First-principles data

With DFT-PBE, we obtain for half-Heusler HfNiSi (-0.75% biaxial strain parallel to (001)) (remark: doubtful) a mean electronic relative permittivity of 19.60 and a long-wavelength refractive index (mean over directions) of 4.428.
With PET-OMAD-S (machine-learned potential), we obtain for BaAlBO3F2 (P-62c) a volume of 12.0 Å³/atom. Experimentally, BaAlBO3F2 (P63/m) has a volume of 12.12 Å³/atom (diffraction).
Calculations on c-Si with SCAN yield a volume of 20.0 Å³/atom. When it is measured, the volume is 20.02 Å³/atom (diffraction).
With DFT-PBE, we obtain for Co3IrSi8 (Cmmm) (at 4 GPa) a lattice constant a of 7.614 Å, a lattice constant b of 10.94 Å, a lattice constant c of 3.804 Å, a density of 6.224 g/cm³, a mean distance to the nearest neighbour of 2.309 Å and a mean distance from the Ir site to its 8 nearest neighbours of 2.437 Å.
With DFT-PBE, we obtain for Ba2LaO6Ta (R-3, No. 148) (remark: doubtful) a hole mass (harmonic mean over directions) of 2.566 m_e.
With DFT-PBE, we obtain for Bi8Se3S (P3m1) (+1.6% uniaxial strain along [0001]) a lattice constant a of 4.210 Å, a lattice constant c of 24.74 Å, a density of 8.489 g/cm³, a mean distance to the nearest neighbour of 3.027 Å, a shortest distance from S to its first shell of neighbours of 2.913 Å and a longest distance from S to its first shell of neighbours of 3.257 Å.
Calculations on Fe2CoPd (Amm2) (on the lattice of Fe2CoNi) with DFT (LDA) yield a magnetic moment of 1.68 μB/atom.
With DFT-PBEsol, we obtain for ordered Hf0.75Ti0.25O2 (Amm2, No. 38) a volume of 10.7 Å³/atom.
Calculations on NbVNi6 (C2/m) (-1% uniaxial strain along [001]) with MACE-MPA-0 (machine-learned potential) yield an energy relative to the unstrained cell of 0.624 meV/atom and a uniaxial stress, positive in tension of -1.624 GPa.
With DFT-PBE, we obtain for Ni3PtSi2Ti2 (Pm, No. 6) a volume of 13.2 Å³/atom.
Calculations on wurtzite MgTe (P63mc) with DFT-PBEsol yield a volume of 33.3 Å³/atom. In experiments on MgTe (P63mc), the volume is 32.42 Å³/atom (diffraction).
Calculations on GaAl7P8 (R3m) with PET-MAD-S 1.6+D3(BJ) (machine-learned potential) yield a bulk modulus of 82 GPa.
Calculations on AlN2Ta (P-3m1, No. 164) with DFT-r2SCAN yield a density of states within about 0.2 eV of the Fermi level of 0.201 states/eV per atom and a mean Fermi velocity of 5.432 10⁵ m/s.
With DFT-PBEsol, we obtain for GaAlNAs (P3m1) a volume of 16.5 Å³/atom.
Calculations on τ-AlMn (P4/mmm, No. 123) with DFT (LDA) yield an elastic constant C12 of 56.00 GPa, an elastic constant C13 of 122.5 GPa, an elastic constant C33 of 165.8 GPa, an elastic constant C44 of 140.8 GPa and a largest spin moment on one atom of 2.420 μB. Experimentally, AlMn (τ, P4/mmm) has an ordered moment of 1.94 μB (for Mn).
With DFT-PBEsol, we obtain for AgAl2Co (P4/mmm, No. 123) (-1% biaxial strain parallel to (001)) (remark: without LO-TO splitting) a highest zone-center phonon of 348 cm-1.
Calculations on Ga4Se3S (R3m) with BLYP+D3(BJ) yield a lowest optical phonon at the zone centre (negative if imaginary) of 32.26 cm⁻¹.
With DFT-PBEsol, we obtain for La3O6Sc (R3, No. 146) (biaxially strained by +1.6% in the (0001) plane, cell otherwise fixed) a mean distance to the nearest neighbour of 2.241 Å, a shortest distance from La to its first shell of neighbours of 2.344 Å and a longest distance from La to its first shell of neighbours of 2.558 Å.
With DFT-PBEsol, we obtain for hexagonal CdS a volume of 24.7 Å³/atom. When it is measured, the volume is 25.12 Å³/atom (diffraction).
Calculations on ordered Mg0.25Hg0.25Zn0.5O (P3m1, No. 156) with DFT-PBEsol yield a lowest optical phonon at the zone centre (negative if imaginary) of -36.90 cm⁻¹.
With TPSS, we obtain for Al2As4InLu (P4/mmm, No. 123) (lattice parameters set to ScInAl2As4 values) a density of states within about 0.2 eV of the Fermi level of 0.291 states/eV per atom.
Calculations on Si4Ta5TiZr2 (Cmm2, No. 35) ([010] axis strained uniaxially by -1%) with PET-MAD-S 1.6 (machine-learned potential) yield an energy relative to the unstrained cell of 1.476 meV/atom and a uniaxial stress, positive in tension of -2.735 GPa.
With DFT (LDA), we obtain for O3Sc2 (R-3c, No. 167) (under uniaxial strain of -3% in the [1-100] direction, other dimensions fixed) a calculated band gap of 4.19 eV. Experiment gives unstrained O3Sc2 (Ia-3) a band gap of 6.3 eV.
With DFT-PBE, we obtain for PTa (P-6m2, No. 187) a density of 11.05 g/cm³, a mean distance to the nearest neighbour of 2.541 Å, a lattice constant a of 3.320 Å, a lattice constant c of 3.336 Å and a mean distance from the Ta site to its 6 nearest neighbours of 2.541 Å. In the lab, PTa (NbAs type, I41md) shows a density of 10.9 g/cm³.